{"formula": "CdZnO2", "sg": "P-4m2", "xc": "HSEsol", "calculated direct band gap [eV]": 1.309}
{"formula": "ordered Hf0.5Zr0.5O2", "sg": "P-4m2", "case": "uniaxial strain ∥ [100]: +1%", "xc": "r2SCAN meta-GGA", "calculated direct band gap [eV]": 4.814}
{"formula": "BiSbSeTe2", "sg": "Cm", "case": "-2.4% uniaxial strain along [100]", "xc": "DFT-LDA", "remark": "doubtful: the gap is so narrow that the bands may be crossed or inverted", "calculated direct band gap [eV]": 0.061}
{"formula": "ordered Mg0.5Zn0.5O", "sg": "P3m1", "case": "under biaxial strain of +2% in the (0001) plane", "xc": "DFT (PBEsol)", "calculated direct band gap [eV]": 1.680, "expt.": "Mg0.5Zn0.5O (alloy, P63mc): band gap 4.5 eV (film)"}
{"formula": "TiSnSr2O6", "sg": "P4/mmm", "xc": "PBEsol0", "calculated direct band gap [eV]": 4.489}
{"formula": "NaLiGa2Se4", "sg": "C2221", "case": "+1% uniaxial strain along [010]", "xc": "DFT (PBEsol)", "calculated direct band gap [eV]": 1.866}
{"formula": "alpha-PbO2-type MgH2", "case": "under biaxial strain of +1% in the (001) plane", "xc": "TPSS", "calculated direct band gap [eV]": 4.193}
{"formula": "CuPt-ordered Ga2PAs", "sg": "R3m", "xc": "GW (G0W0 from PBE)", "calculated direct band gap [eV]": 1.839, "expt.": "GaP0.5As0.5 (alloy, F-43m): smallest direct gap 2.04 eV (polycrystal, 1e+17 carriers per cm³, 300 K, electroreflectance)"}
{"formula": "AlBiHgTe4", "sg": "I-4", "xc": "PBEsol+D3(BJ)", "calculated direct band gap [eV]": 0.951}
{"formula": "Y3Si6N11", "sg": "P4bm", "xc": "HSE06@PBE", "calculated direct band gap [eV]": 4.498}
{"formula": "P2Se3", "sg": "R-3m", "xc": "PBE+D3", "remark": "doubtful: the gap is so narrow that the bands may be crossed or inverted", "calculated direct band gap [eV]": 0.256}
{"formula": "Zn2In2O5", "case": "sheet", "xc": "DFT (PBE)", "calculated direct band gap [eV]": 1.545}
{"formula": "Al2GaInN4", "sg": "P-42m", "case": "under biaxial strain of +1.5% in the (100) plane", "xc": "DFT-LDA", "calculated direct band gap [eV]": 1.928}
{"formula": "ordered PbSe0.5Te0.5", "sg": "R-3m", "xc": "DFT (PBE)", "calculated direct band gap [eV]": 0.640, "expt.": "PbSe0.5Te0.5 (alloy, Fm-3m): band gap 0.3 eV (300 K, optical gap)"}
{"formula": "Cd4Zn2SeTe5", "sg": "Pmm2", "case": "under biaxial strain of +2.4% in the (010) plane", "xc": "PBE0@PBE", "calculated direct band gap [eV]": 1.839}
{"formula": "Sc2YLaO6", "sg": "Cm", "case": "[100] axis strained by +2.25%, remaining dimensions unchanged", "xc": "r2SCAN meta-GGA", "calculated direct band gap [eV]": 3.893}